## Cu3V2O9(O2) (C2/m), (001) surface, ending in half a plane of O over O, 3 Cu, O, O, 2 O, V and O, from the bulk band edges
r2SCAN results
valence band maximum below the vacuum level: 6.39 eV

## Ca<sub>2</sub>CoIrO<sub>6</sub> (P2<sub>1</sub>/c), (0 1 0) facet, terminated by O over O, pattern: 2 of 2 that end so, from the bulk band edges
r2SCAN+U results
valence band maximum below the vacuum level: 6.25 eV

## Tl<sub>2</sub>TiF<sub>6</sub> (P-3m1), (10-10) facet, terminated by Tl over F, from the bulk band edges
HSE06 results
valence band maximum below the vacuum level: 7.63 eV

## beta-OsP<sub>4</sub>, (2 2 -1) facet, terminated by 2 P over Os<sub>3</sub>P<sub>8</sub>, from the bulk band edges
HSE06 results
valence band maximum below the vacuum level: 5.67 eV

## CsMnI3 (P63/mmc), (10-10) surface, ending in CsI over 2 I, from the bulk band edges
r2SCAN+U+rVV10 results
valence band maximum below the vacuum level: 5.33 eV

## orthorhombic Sb2Se3 (Pnma), (101) surface, ending in Se over Se, from the bulk band edges
r2SCAN+rVV10 results
valence band maximum below the vacuum level: 5.43 eV
experimental value: Sb2Se3 (orthorhombic, Pbnm setting, Pnma): ionisation energy 5.13 eV ((100) face, XPS valence band edge and secondary electron cut-off)

## Ba<sub>2</sub>Ag(PO<sub>4</sub>)<sub>2</sub> (C2/m), (0 0 1) facet, terminated by O over O and Ba, from the bulk band edges
HSE06 results
valence band maximum below the vacuum level: 6.49 eV

## ordered AgInTe<sub>0.5</sub>Se<sub>1.5</sub> (C2), (1 1 0) facet, terminated by Ag over Se, from the bulk band edges
r2SCAN+rVV10 results
valence band maximum below the vacuum level: 5.56 eV